Calculated properties

compound  symmetry  case  functional  remark  result  measured
Pb1 Sn1  R-3m  -  LDA  -  volume 28.2 Å³/atom  -
Al1 N8 Sc7  C2/m  -  SevenNet-0 (machine-learned potential)  -  shear modulus (Hill average) 106.1 GPa; Young's modulus (Hill average) 268.8 GPa; Poisson's ratio (Hill average) 0.267; longitudinal speed of sound in a polycrystal 8.864 km/s; transverse speed of sound in a polycrystal 4.998 km/s; elastic Debye temperature 742.3 K  -
HfZrN2  P4/mmm  +1.6% biaxial strain in the (001) plane  GGA-PBEsol  -  lowest optical phonon at the zone centre (negative if imaginary) 172.2 cm⁻¹  -
Te5 Zr1  -  two-dimensional structure  HSE  doubtful: the step to a band edge, which was taken from another method's bands, may not hold here  work function 4.30 eV  -
HfTa3Si4  Pmmm  -  PET-OMAD-S (machine-learned potential)  without LO-TO splitting  highest zone-center phonon 387 cm-1  -
C1 O4 Sn1  Cc  -  RPBE  doubtful: it relaxed to a cell whose proportions differ from the given one's by over 8%  volume 13.5 Å³/atom  -
Ba1 S1  P6_3/mmc  under uniaxial strain of +1.6% in the [1-100] direction  HSE06@PBE  -  computed band gap 3.28 eV  unstrained Ba1 S1 (Fm-3m): band gap 4.0 eV
N2 Ti2 Zn1  P4mm  -  PET-OMAD-S (machine-learned potential)  without LO-TO splitting  highest zone-center phonon 655 cm-1  -
C15 SrAl2  -  -  LAK  -  computed band gap 0.00 eV  -
Al1 Co1 Mo1 Ti1  Pmmm  -  GGA-PBE  -  longest distance from Co to its first shell of neighbours 3.205 Å  -
chalcopyrite LiInS2  -  -  revPBE  -  computed band gap 2.20 eV  LiInS2 (Pna21): band gap 3.59 eV (298 K)
In3Al3N4Sb2  P3m1  -  rSCAN  -  computed band gap 0.00 eV  -
Co2 Mn3 O8 Sb1  R-3m  -  PBE+U  -  formation energy -1.81 eV/atom  -
HfSi5N8  Pm  +2.4% biaxial strain in the (001) plane  PET-MAD-S 1.6+D3(BJ) (machine-learned potential)  -  volume 11.6 Å³/atom  -
CoAl2O4 spinel  -  under uniaxial strain of -1.2% in the [110] direction  PET-OMat-S (machine-learned potential)  -  energy relative to the unstrained cell 1.014 meV/atom; uniaxial stress, positive in tension -2.790 GPa  -
Ge1 Ni1 Pt1 Si1  P2_1  -  r²SCAN  -  computed band gap 0.00 eV  -
CaMg2  P63/mmc  -  PET-OMat-S (machine-learned potential)  -  formation energy -0.11 eV/atom  formation enthalpy -39.4 kJ/mol (by acid solution calorimetry)
Fe2SSe  P-6m2  at 6 GPa  r²SCAN+SOC  -  volume 12.8 Å³/atom  -
KCr3O8  C2/m  +2% uniaxial strain along [001]  GGA-PBEsol  doubtful: the gap is so narrow that the bands may be inverted  electron effective mass 1.05 m_e  -
Ge5 Sn1  Imm2  (100) biaxial strain, ε = +0.8%  GGA-PBEsol  -  longest distance from Ge to its first shell of neighbours 2.656 Å; strain normal to the (100) plane -0.439 %  -
AlB3P4  C2/m  -  r²SCAN  -  computed band gap 0.00 eV  -
CuO  P42/mmc  on the lattice of AgO  r²SCAN  -  density of states within about 0.2 eV of the Fermi level 0.626 states/eV per atom; mean Fermi velocity 2.701 10⁵ m/s  -
ScBiO2Se  I4mm  -  PBE0  -  computed smallest direct gap 3.602 eV  -
Al2 P1 Sb1  P-4m2  under uniaxial strain of -1.2% in the [100] direction  PET-OMat-S (machine-learned potential)  -  energy relative to the unstrained cell 1.011 meV/atom; uniaxial stress, positive in tension -1.103 GPa  -
In1 N4 Sc3  Pmmm  [100]–[010] shear strain: +4.5%  GGA-PBE  doubtful  static dielectric constant 59.6  -
S8 Sn3 W1  R-3m  (0001) plane strained biaxially by -2.4%, remaining dimensions unchanged  PET-OMAD-S (machine-learned potential)  -  energy relative to the unstrained cell 6.431 meV/atom; mean in-plane stress, positive in tension -2.005 GPa  -
Al8 As7 Sb1  Pm  -  r²SCAN  -  lattice constant a 9.671 Å; lattice constant b 4.048 Å; lattice constant c 9.671 Å; density 3.785 g/cm³; mean distance to the nearest neighbour 2.468 Å; β of the conventional cell 92.90 °  -
GeS  -  sheet  rVV10  doubtful: it relaxed to a cell whose proportions differ from the given one's by over 8%  ionization potential 5.19 eV  -
As3 Fe4 Na4 P1  Pmm2  -  PET-OMat-S (machine-learned potential)  -  volume 17.6 Å³/atom  -
Mo3 N2 Ti1  Imm2  [010]–[100] shear strain: +0.75%  optB88-vdW  -  density of states within about 0.2 eV of the Fermi level 0.379 states/eV per atom  -
AlB2-type ZrB2  -  (0001) biaxial strain, ε = -1.2%  PET-MAD-S 1.6 (machine-learned potential)  without LO-TO splitting  highest zone-center phonon 711 cm-1  -
BiFeO3  R3m  -  r²SCAN  -  density of states within about 0.2 eV of the Fermi level 0.356 states/eV per atom; spin polarisation near the Fermi level -42.33 %; largest spin moment on one atom 3.784 μB  BiFeO3 (perovskite, R3c): ordered moment 3.7 μB (for Fe, neutron diffraction)